{"formula": "Ca2HfP4Zr", "sg": "P2/m, no. 10", "xc": "MACE-MPA-0 (machine-learned potential)", "ΔE_f [eV atom⁻¹]": -1.27}
{"formula": "OS2Y2", "sg": "Ibam, no. 72", "xc": "HSE06 hybrid DFT", "theoretical electronic band gap [eV]": 1.75}
{"formula": "mercury(II) tungstate", "sg": "I4_1/a, no. 88", "xc": "r2SCAN meta-GGA", "remark": "without LO-TO splitting", "highest optical phonon frequency at Γ [cm⁻¹]": 900, "experiment": "HgWO4 (C2/c): highest zone-centre phonon = 924 cm⁻¹ (powder, Raman scattering at ambient pressure)"}
{"formula": "AlAs", "sg": "Pa-3", "xc": "r2SCAN meta-GGA", "softest optical mode frequency at q = 0 (negative if unstable) [cm⁻¹]": 93.05}